{"formula": "Pt", "sg": "Fm-3m", "xc": "MS2", "average volume per atom [Å³/atom]": 14.9, "measured": "volume 15.08 Å³/atom (diffraction)"}
{"formula": "NaZrAl4", "sg": "Pm", "xc": "DFT (PBEsol)", "average volume per atom [Å³/atom]": 19.0}
{"formula": "Na2Ba2H3F3", "sg": "P-4m2", "case": "at 12 GPa", "xc": "PBEsol+D3(BJ)", "average volume per atom [Å³/atom]": 12.1}
{"formula": "SnFe4Si3", "sg": "No. 146", "xc": "DFT (PBE)", "average volume per atom [Å³/atom]": 12.5}
{"formula": "Fe2BiTiO6", "sg": "No. 146", "xc": "DFT (PBEsol)", "average volume per atom [Å³/atom]": 11.3}
{"formula": "tetragonal TiBaO3", "case": "at a pressure of 2.5 GPa", "xc": "rigid-ion Morse (force field)", "remark": "doubtful", "average volume per atom [Å³/atom]": 12.6, "measured": "TiBaO3 (P4mm) at ambient pressure: volume 12.81 Å³/atom (298 K, diffraction)"}
{"formula": "CuPt-ordered AlGaAs2", "case": "at a pressure of 0.5 GPa", "xc": "DFT (r2SCAN)", "average volume per atom [Å³/atom]": 22.7}
{"formula": "WMo3S8", "sg": "Pmm2", "case": "+0.75% biaxial strain in the (010) plane", "xc": "GFN1-xTB (tight binding)", "remark": "doubtful: it relaxed to a cell whose proportions differ from the given one's by over 8%", "average volume per atom [Å³/atom]": 17.8}
{"formula": "BiSbTe3", "sg": "No. 8", "xc": "PBE+D3", "average volume per atom [Å³/atom]": 33.9}
{"formula": "zinc-blende AlP", "xc": "PBE+D3", "average volume per atom [Å³/atom]": 20.5}
{"formula": "Al2GaInO6", "sg": "No. 146", "case": "-3% [11-20] uniaxial strain", "xc": "MACE-MPA-0 (machine-learned potential)", "average volume per atom [Å³/atom]": 9.9}
{"formula": "NbBiSr2O6", "sg": "No. 25", "xc": "rVV10", "average volume per atom [Å³/atom]": 17.1}
{"formula": "CuAg2NiV8", "sg": "No. 123", "xc": "DFT (PBE)", "average volume per atom [Å³/atom]": 13.8}
{"formula": "PtHfSe2Te2", "sg": "No. 10", "xc": "rVV10", "average volume per atom [Å³/atom]": 27.4}
{"formula": "rutile GeO2", "sg": "No. 136", "xc": "PET-OMat-S+D3(BJ) (machine-learned potential)", "average volume per atom [Å³/atom]": 9.6, "measured": "volume 9.26 Å³/atom (diffraction)"}
{"formula": "Cr2F5", "sg": "No. 15", "case": "AFM stacking of FM (001) layers", "xc": "DFT (PBE)", "average volume per atom [Å³/atom]": 13.4, "measured": "Cr2F5 (C2/c): volume 12.85 Å³/atom (diffraction)"}
{"formula": "cubic ZrO2", "sg": "No. 225", "xc": "DFT (PBEsol)", "average volume per atom [Å³/atom]": 10.9, "measured": "volume 10.99 Å³/atom (diffraction)"}
{"formula": "BrF3", "sg": "Cmc21", "case": "+1% uniaxial strain along [001]", "xc": "PET-OMat-S+D3(BJ) (machine-learned potential)", "remark": "doubtful: it relaxed to a cell whose proportions differ from the given one's by over 8%", "average volume per atom [Å³/atom]": 16.6, "measured": "unstrained BrF3 (Cmc21): volume 16.07 Å³/atom (diffraction)"}
{"formula": "rhombohedral Bi", "case": "-1.5% [1-100] uniaxial strain", "xc": "MACE-MPA-0 (machine-learned potential)", "average volume per atom [Å³/atom]": 36.9, "measured": "unstrained Bi (R-3m): volume 35.38 Å³/atom (diffraction)"}
{"formula": "Ag3LiCl4", "sg": "No. 12", "case": "+1.5% equibiaxial strain in (001)", "xc": "PET-MAD-S 1.6 (machine-learned potential)", "average volume per atom [Å³/atom]": 20.7}
{"formula": "In2GaAlSe6", "sg": "R3", "case": "+1.5% uniaxial strain along [0001]", "xc": "SevenNet-l3i5 (machine-learned potential)", "average volume per atom [Å³/atom]": 24.4}
{"formula": "Sn2NiPdAg4", "sg": "No. 6", "case": "+3% equibiaxial strain in (001)", "xc": "SevenNet-0 (machine-learned potential)", "average volume per atom [Å³/atom]": 17.9}
{"formula": "W3Mo2", "sg": "Fmmm", "case": "-1% biaxial strain in the (001) plane", "xc": "DFT (PBE)", "average volume per atom [Å³/atom]": 15.8}
{"formula": "HfNbTiO6", "sg": "P3m1", "xc": "MACE-MPA-0 (machine-learned potential)", "average volume per atom [Å³/atom]": 10.4}
{"formula": "ecandrewsite (TiZnO3)", "case": "+2.4% equibiaxial strain in (11-20)", "xc": "DFT (PBEsol)", "average volume per atom [Å³/atom]": 10.5}
{"formula": "Si5Ge3Sn2", "sg": "No. 160", "case": "+1.2% [0001] uniaxial strain", "xc": "DFT (r2SCAN)", "average volume per atom [Å³/atom]": 23.8}
{"formula": "SnTa3", "sg": "No. 223", "xc": "DFT (PBE)", "average volume per atom [Å³/atom]": 18.8, "measured": "volume 18.36 Å³/atom (diffraction)"}
{"formula": "Bi2Sr2MgCu2O8", "sg": "I4/mmm", "xc": "DFT (LDA)", "average volume per atom [Å³/atom]": 13.1}
{"formula": "1T-TiTe2", "sg": "No. 164", "case": "+3% equibiaxial strain in (0001)", "xc": "r2SCAN+rVV10", "average volume per atom [Å³/atom]": 28.3, "measured": "unstrained TiTe2 (P-3m1): volume 26.76 Å³/atom (diffraction)"}
{"formula": "SnZnO2", "sg": "P4mm", "case": "at 4.5 GPa", "xc": "r2SCAN+rVV10", "average volume per atom [Å³/atom]": 14.7}
{"formula": "Zn2HfGe", "sg": "No. 123", "xc": "DFT (PBEsol)", "average volume per atom [Å³/atom]": 15.8}
{"formula": "Au", "xc": "DFT (r2SCAN)", "average volume per atom [Å³/atom]": 17.8, "measured": "volume 16.96 Å³/atom (diffraction)"}